Simulation summary

formula & space group & case & theory & remark & result & lab value \\
\hline
zinc-blende cadmium monosulfide & - & - & DFT (PBE) & - & V/N 26.1 Å^3/atom & volume 24.81 Å³/atom (diffraction) \\
Mo2ZrVSe8 & P-3m1 & - & rVV10 & - & near-Fermi-level density of states (DOS, window half-width ≈ 0.4 eV) 0.572 states/eV per atom; electron spin polarization in an energy window around E$_F$ 23.55 %; maximum local spin moment 1.181 Bohr magnetons & - \\
cubic caesium lead fluoride & - & - & HSE06@PBE & - & calculated E$_g$ 3.97 eV & - \\
Pd$_3$Mn & Pm$\bar{3}$m, No. 221 & cell parameters taken from Ni$_3$Mn & DFT (PBEsol) & - & near-Fermi-level density of states (DOS, window half-width ≈ 0.2 eV) 0.970 states/eV per atom; electron spin polarization in an energy window around E$_F$ 41.99 %; maximum local spin moment 3.343 Bohr magnetons & unstrained Pd3Mn (tetragonal, I4/mmm): ordered moment 4.1 μB (for Mn, 77 K) \\
ordered ZrSSe$_{0.5}$Te$_{0.5}$ & P3m1, No. 156 & - & PBE+D3(BJ) & - & near-Fermi-level density of states (DOS, window half-width ≈ 0.2 eV) 0.253 states/eV per atom & - \\
LiPt$_4$Au$_2$Cd & Pmmm, No. 47 & - & rSCAN & doubtful: it includes the strain energy of another functional's geometry & enthalpy of formation -0.18 eV atom⁻¹ & - \\
NbTi$_2$O$_6$ & C222, No. 21 & - & MACE-MPA-0 (machine-learned potential) & - & enthalpy of formation -2.95 eV atom⁻¹ & - \\
Na$_6$ZnSn$_2$ & C2/m, No. 12 & - & r2SCAN meta-GGA & - & enthalpy of formation -0.23 eV atom⁻¹ & - \\
Hf3Si3N8 & C2 & - & MACE-MPA-0 (machine-learned potential) & - & lowest Γ-point phonon frequency excluding acoustic modes (imaginary reported as negative) 79.63 1/cm & - \\
MoReTe$_4$ & P$\bar{6}$m2, No. 187 & 4 GPa & DFT-LDA & - & V/N 22.2 Å^3/atom & - \\
Ti$_2$NbTa$_2$C$_5$ & R3m, No. 160 & 4.5 GPa & r2SCAN meta-GGA & - & near-Fermi-level density of states (DOS, window half-width ≈ 0.2 eV) 0.280 states/eV per atom & - \\
Ca$_2$AlTaO$_6$ & P4/mmm, No. 123 & - & r2SCAN+rVV10 & - & calculated direct band gap 2.726 eV & - \\
Ga2AlAs3 & P3m1 & on the lattice of In2AlAs3 & r2SCAN meta-GGA & - & calculated E$_g$ 0.00 eV & - \\
VWSSe3 & P3m1 & - & rev-vdW-DF2 & - & near-Fermi-level density of states (DOS, window half-width ≈ 0.2 eV) 0.569 states/eV per atom; electron spin polarization in an energy window around E$_F$ -2.09 %; maximum local spin moment 0.116 Bohr magnetons & - \\
Cd$_3$In & Immm, No. 71 & uniaxially strained by -1.6% along [100] & DFT (PBEsol) & - & longest In–neighbour distance in the first coordination sphere 3.235 Å; average Poisson strain 0.534 % & - \\
ordered In$_{0.5}$Ga$_{0.5}$N & Cm, No. 8 & uniaxially strained by +1.5% along [100] & GFN1-xTB (tight binding) & - & energy difference ΔE with respect to the unstrained lattice 1.056 meV atom⁻¹; uniaxial stress σ (positive in tension) 1.510 GPa & - \\
KRbInAgCl$_6$ & F$\bar{4}$3m, No. 216 & - & PET-OMat-S (machine-learned potential) & - & lowest Γ-point phonon frequency excluding acoustic modes (imaginary reported as negative) -53.70 1/cm & - \\
ordered AlP$_{0.5}$As$_{0.5}$ & R3m, No. 160 & -3.6% (11$\bar{2}$0) biaxial strain, out-of-plane dimension fixed & GW (G0W0@PBE) & - & calculated direct band gap 2.725 eV & - \\
SnS & Pnma & -1% uniaxial strain along [001] & DFT (PBEsol) & - & lattice parameter a 11.14 Å; b-axis lattice constant 4.002 Å; lattice constant c 4.184 Å; ρ 5.368 g/cc; average nearest-neighbor distance 2.625 Å; shortest bond length from Sn to its first coordination sphere 2.625 Å & SnS (Pnma): a = 11.4, b = 4.091, c = 4.21 Å (diffraction, on the paper's own axes); unstrained SnS (herzenbergite, Pnma): density 5.197 g/cm³ (calculated from X-ray cell) \\
ordered In$_{0.5}$Al$_{0.5}$P & Pmc2$_1$, No. 26 & - & DFT (PBEsol) & without LO-TO splitting & ω$_{max}$(Γ) 429 1/cm & - \\
Au$_2$BiSbS$_4$ & Cc, No. 9 & - & PBEsol+D3 & doubtful: it includes the strain energy of another functional's geometry & enthalpy of formation -0.01 eV atom⁻¹ & - \\
cubic germanium(II) telluride & Fm$\bar{3}$m, No. 225 & -3% biaxial strain parallel to (001) & DFT (PBEsol) & doubtful & energy difference ΔE with respect to the unstrained lattice 26.72 meV atom⁻¹ & - \\
schreibersite (triiron phosphide) & - & - & PET-OMat-S (machine-learned potential) & - & V/N 11.1 Å^3/atom & - \\
cubic cesium triiodogermanate & Pm$\bar{3}$m, No. 221 & - & TPSS & - & V/N 42.0 Å^3/atom & CsGeI3 (R3m): volume 42.79 Å³/atom (293 K, diffraction) \\